Simulation summary

FeSi2P3 [Imm2]; DFT (PBEsol); largest atomic moment: 1.52 μB; magnetisation: 0.00 T; size of the spin polarisation at Fermi level: 0.00 %; lead of parallel spins over the best other order: -66 meV per magnetic atom
Ba4 O12 Tc3 [R-3m]; DFT (PBEsol); largest atomic moment: 0.26 μB; magnetisation: 0.01 T; size of the spin polarisation at Fermi level: 29 %
Mn1 Ni3 [P63/mmc]; DFT (PBEsol); largest atomic moment: 2.84 μB; magnetisation: 1.21 T; size of the spin polarisation at Fermi level: 13 %; lead of parallel spins over the best other order: 22 meV per magnetic atom [expt.: Mn1 Ni3 (Pm-3m): ordered moment 3.18 μB (for Mn, ordered alloy, average Mn moment); Mn1 Ni3 (Cu3Au type, ordered, Pm-3m): saturation magnetisation 1.11 T (annealed near 400 C, low temperature, approximate)]
Si3 Ti2 Y2 [P21/c]; r2SCAN meta-GGA; largest atomic moment: 1.10 μB; magnetisation: 0.00 T; size of the spin polarisation at Fermi level: 0.00 %; lead of parallel spins over the best other order: -30 meV per magnetic atom
La2FeTiSiN3 [P21/m]; r2SCAN meta-GGA; largest atomic moment: 2.34 μB; magnetisation: 0.00 T; size of the spin polarisation at Fermi level: 0.00 %; lead of parallel spins over the best other order: -52 meV per magnetic atom
Fe1 N2 Sr1 [P21]; r2SCANh; largest atomic moment: 3.17 μB; magnetisation: 0.20 T
Bi2 Fe1 O5 [P1]; r2SCAN+U+rVV10; largest atomic moment: 3.88 μB; magnetisation: 0.00 T; lead of parallel spins over the best other order: -174 meV per magnetic atom
Ac1 Mo2 O12 Ra4 Th1 [P2/m]; HSE06 hybrid DFT; largest atomic moment: 1.01 μB; magnetisation: 0.00 T
Ba3 Ir1 O5 [C2/c]; r2SCAN+rVV10 (remark: the magnetic order is undecided); largest atomic moment: 0.46 μB; magnetisation: 0.03 T; lead of parallel spins over the best other order: 0.0 meV per magnetic atom
Cr1 Cu3 W2 [P1]; r2SCAN meta-GGA; largest atomic moment: 3.03 μB; magnetisation: 0.04 T; size of the spin polarisation at Fermi level: 3 %
Mn5 O12 Si1 [P-1]; r2SCAN+U (remark: the magnetic order is undecided); largest atomic moment: 2.52 μB; magnetisation: 0.00 T; lead of parallel spins over the best other order: -26 meV per magnetic atom
O5 Ru2 V1 [Cmcm]; r2SCAN+U; largest atomic moment: 1.40 μB; magnetisation: 0.00 T; size of the spin polarisation at Fermi level: 0.00 %; lead of parallel spins over the best other order: -60 meV per magnetic atom
Co6Pt2C [Fm-3m]; r2SCAN meta-GGA; largest atomic moment: 1.66 μB; magnetisation: 1.18 T; size of the spin polarisation at Fermi level: 54 %; lead of parallel spins over the best other order: 42 meV per magnetic atom
CaTa2Ni4 [I4/mmm]; r2SCAN meta-GGA (remark: the magnetic order is undecided); largest atomic moment: 0.33 μB; magnetisation: 0.04 T; size of the spin polarisation at Fermi level: 9 %; lead of parallel spins over the best other order: 0.0 meV per magnetic atom
YMo2Mn [I4/mmm]; r2SCAN meta-GGA (remark: the magnetic order is undecided); largest atomic moment: 3.72 μB; magnetisation: 0.49 T; size of the spin polarisation at Fermi level: 28 %; lead of parallel spins over the best other order: 4 meV per magnetic atom
Fe1 Ge2 Mn1 [C2/m]; r2SCAN meta-GGA; largest atomic moment: 3.11 μB; magnetisation: 0.00 T; size of the spin polarisation at Fermi level: 0.00 %; lead of parallel spins over the best other order: -19 meV per magnetic atom
BaRuI6 [P-1]; r2SCAN+rVV10; largest atomic moment: 0.73 μB; magnetisation: 0.00 T; lead of parallel spins over the best other order: -12 meV per magnetic atom
Ba2 K1 Nb2 O9 Ru1 [P-3m1]; r2SCAN meta-GGA; largest atomic moment: 0.66 μB; magnetisation: 0.06 T; size of the spin polarisation at Fermi level: 100 %; lead of parallel spins over the best other order: 8 meV per magnetic atom
Bi1 Nb1 Sb1 Se6 [P21/m]; r2SCAN+rVV10; largest atomic moment: 0.68 μB; magnetisation: 0.00 T; lead of parallel spins over the best other order: -23 meV per magnetic atom
Cu1 O2 Pd1 [Pmm2]; r2SCAN meta-GGA; largest atomic moment: 0.58 μB; magnetisation: 0.00 T; size of the spin polarisation at Fermi level: 0.00 %; lead of parallel spins over the best other order: -19 meV per magnetic atom
Np1 Pd2 Sb1 [Fm-3m]; r2SCAN+rVV10; largest atomic moment: 3.57 μB; magnetisation: 0.00 T; size of the spin polarisation at Fermi level: 0.00 %; lead of parallel spins over the best other order: -36 meV per magnetic atom
Gd4 O7 Pd1 [C2/m]; r2SCAN meta-GGA (remark: the magnetic order is undecided); largest atomic moment: 6.85 μB; magnetisation: 0.00 T; lead of parallel spins over the best other order: -4 meV per magnetic atom
Co1 Mn1 N2 Sr1 [Cmcm]; r2SCAN meta-GGA; largest atomic moment: 2.65 μB; magnetisation: 0.00 T; size of the spin polarisation at Fermi level: 0.00 %; lead of parallel spins over the best other order: -76 meV per magnetic atom
Fe1 Ge1 Mg1 [P4/nmm]; r2SCAN meta-GGA; largest atomic moment: 2.69 μB; magnetisation: 0.61 T; size of the spin polarisation at Fermi level: 9 %; lead of parallel spins over the best other order: 9 meV per magnetic atom
DyFe4Si2 [Pnnm]; r2SCAN meta-GGA (remark: 4f moments left out); largest atomic moment: 2.57 μB; magnetisation: 1.08 T; size of the spin polarisation at Fermi level: 26 %; lead of parallel spins over the best other order: 6 meV per magnetic atom
Al1 B1 Mn1 O5 [P4/nmm]; r2SCAN+U; largest atomic moment: 2.20 μB; magnetisation: 0.00 T; lead of parallel spins over the best other order: -8 meV per magnetic atom
Cr1 Nb1 O5 [C2]; r2SCAN+U+rVV10; largest atomic moment: 2.43 μB; magnetisation: 0.00 T; lead of parallel spins over the best other order: -1 meV per magnetic atom
Cr1 Ge1 Te3 [R-3]; r2SCAN+rVV10; largest atomic moment: 3.20 μB; magnetisation: 0.25 T; lead of parallel spins over the best other order: 2 meV per magnetic atom [expt.: ordered moment 3 μB (layered van der Waals crystal, ferromagnetic, single crystal, for Cr, 10 K, magnetization), net moment 0.6 μB/atom (roughly, at 2 K, by SQUID magnetometry, on a single crystal)]
Bi2 Fe1 W1 [Cm]; r2SCAN+rVV10 (remark: the magnetic order is undecided); largest atomic moment: 3.13 μB; magnetisation: 0.30 T; size of the spin polarisation at Fermi level: 13 %; lead of parallel spins over the best other order: 1 meV per magnetic atom
Sb4 Sc3 Sr3 [P21/m]; r2SCAN meta-GGA (remark: the magnetic order is undecided); largest atomic moment: 0.59 μB; magnetisation: 0.00 T; size of the spin polarisation at Fermi level: 0.00 %; lead of parallel spins over the best other order: -1 meV per magnetic atom
Gd3 O7 Ru1 [Cmc21]; r2SCAN meta-GGA (remark: the magnetic order is undecided); largest atomic moment: 6.87 μB; magnetisation: 0.56 T; lead of parallel spins over the best other order: -12 meV per magnetic atom
Fe1 Ga1 N2 [I-42d]; r2SCAN meta-GGA; largest atomic moment: 3.38 μB; magnetisation: 0.00 T; lead of parallel spins over the best other order: -552 meV per magnetic atom